First-principles data

DFT-LDA predicts that 3R-niobium diselenide has a volume of 20.4 Å³ per atom. In the lab, it shows a volume of 21.62 Å³/atom (diffraction).
GGA-PBE gives ZrGeO4 (zirconium germanate) (space group P-4m2) (at a pressure of 3 GPa) an electron effective mass of 0.27 electron masses.
GGA-PBEsol gives V2H (divanadium hydride) (space group C222) (biaxially strained by -2.4% in the (100) plane) a density of states within about 0.2 eV of the Fermi level of 0.649 states/eV per atom and a mean Fermi velocity of 3.308 10⁵ m/s.
SevenNet-l3i5 (machine-learned potential) gives Ge2 Hf1 O8 Zr1 (space group Pm) (remark: without LO-TO splitting) a highest zone-center phonon of 841 cm⁻¹.